compound, symmetry, case, functional, remark, highest zone-center phonon [cm-1], lab value
hcp cobalt, -, -1% uniaxial strain along [1-100], DFT-r2SCAN, doubtful: the result may have an error that comes from the set-up or the analysis; without LO-TO splitting, 131, -
WMo3S6Te2, P3m1, -, r2SCAN+rVV10, without LO-TO splitting, 459, -
CsYSe2, R3m, on the lattice of CsScSe2, DFT-PBEsol, without LO-TO splitting, 232, -
intermetallic CoW, Pm-3m, on the lattice of CoFe, DFT-PBEsol, "doubtful: the cells may be in different spin or electronic states, so their differences needn't come from the stated change; without LO-TO splitting", 180, -
ScRhTe, F-43m, +0.75% biaxial strain in the (001) plane, rev-vdW-DF2, without LO-TO splitting, 215, -
beryllium telluride, P42/mnm, -2% uniaxial strain along [110], DFT-r2SCAN, without LO-TO splitting, 505, "BeTe (F-43m): highest zone-centre phonon = 461 cm⁻¹ (film, Raman scattering)"
PbO, I4/m, -, rVV10, without LO-TO splitting, 474, -
cesium cobalt phosphide (CsCo2P2), I4/mmm, -, DFT-PBEsol, without LO-TO splitting, 400, -
Co2PtNiAlSi, I212121, -, PET-OMAD-S (machine-learned potential), without LO-TO splitting, 437, -
magnesium vanadium telluride (MgV2Te4), C2/m, -, SevenNet-l3i5 (machine-learned potential), without LO-TO splitting, 226, -
Ti2Sn3S7Se3, P3m1, -, rVV10, without LO-TO splitting, 341, -
ordered Sr0.5Ca0.5ZrN2, P4mm, -, DFT-r2SCAN, without LO-TO splitting, 748, -